When Nb2O5 (C2/m) is measured, the volume is 14.64 Å³/atom (diffraction). Calculations on R-Nb2O5 with r2SCAN meta-GGA yield a volume of 14.0 Å³/atom.
With DFT (PBEsol), we obtain for LaTiSb2 [P4/nmm] a volume of 25.6 Å³/atom.
Calculations on Pd2Te3 [C2/m] with DFT (PBEsol) yield a volume of 23.0 Å³/atom.
Calculations on Cu3NiV4O14 [P1] with HSE06 hybrid DFT yield a volume of 13.4 Å³/atom.